Simulation summary

When tetragonal MoPtZn (P4mm, No. 99) is calculated with PBEsol, the theoretical band gap is 0.00 eV. When monoclinic GeMgO₈P₂ (C2/m, No. 12) (uniaxially strained by -1% along [001]) is calculated with PBEsol, the energy relative to the unstrained cell is 0.369 meV/atom and the uniaxial stress, positive in tension is -1.128 GPa. We ran PBEsol on rhombohedral AlLaO₃ and found that its highest zone-centre vibration of the computed cell is 752.1 cm⁻¹. We ran CHGNet 0.3.0 (machine-learned potential) on tetragonal Al₂BInN₄ (P4̄2m, No. 111) (ε_biax = +3% in the (001) plane, all other strains zero) and found that its energy relative to the unstrained cell is 24.43 meV/atom and its mean in-plane stress, positive in tension is 11.31 GPa. We ran GW (G0W0 from r2SCAN) on tetragonal BeCdO₂ (I4̄2d, No. 122) (at 6 gigapascals) and found that its theoretical band gap is 3.26 eV. When rhombohedral O₆Sb₂SnSr (R3, No. 146) (uniaxially strained by +1.5% along [0001]) is calculated with HSE06, the theoretical smallest direct gap is 4.282 eV. When monoclinic AgLuS₂ (C2, No. 5) is calculated with PBE0, the theoretical band gap is 2.96 eV. We ran r²SCAN on tetragonal BaBi₂Ca₂OSr (I4mm, No. 107) and found that its lowest optical phonon at the zone centre (negative if imaginary) is 53.34 cm⁻¹. When tetragonal AlB₃N₄ (P4̄m2, No. 115) ((001)-plane biaxial strain: +3.6%) is calculated with LDA, the theoretical smallest direct gap is 2.957 eV. When triclinic Ga₃Hf₂N₃Zr₄ (P1, No. 1) is calculated with PET-OMAD-S (machine-learned potential), the transverse speed of sound in a polycrystal is 3.066 km/s and the elastic Debye temperature is 406.2 K. When PbSi2Ge (Cm) is calculated with PBEsol, the volume is 25.0 Å³/atom. We ran HSE06 on Zn2Ni3In (R-3m) and found that its density of states within about 0.2 eV of the Fermi level is 0.477 states/eV per atom. When cubic HfZn₇ (Fm3̄m, No. 225) is calculated with PET-OMat-S (machine-learned potential) (remark: without LO-TO splitting), the highest zone-center phonon is 184 cm-1. When orthorhombic ordered Ta₁.₅Nb₂.₅Pt (Amm2, No. 38) is calculated with MS1, the theoretical band gap is 0.00 eV. We ran MACE-MPA-0 (machine-learned potential) on rhombohedral NbRu₃Si₄ (R3, No. 146) (remark: without LO-TO splitting) and found that its highest zone-center phonon is 393 cm-1. We ran r²SCAN on zinc-blende HgSe and found that its lattice constant a is 6.193 Å, its density is 7.818 g/cm³, its mean distance to the nearest neighbour is 2.682 Å, its shortest distance from Hg to its first shell of neighbours is 2.682 Å and its longest distance from Hg to its first shell of neighbours is 2.682 Å. As measured, HgSe (F-43m) has a = 6.08 Å and a density of 8.25 g/cm³ (sphalerite).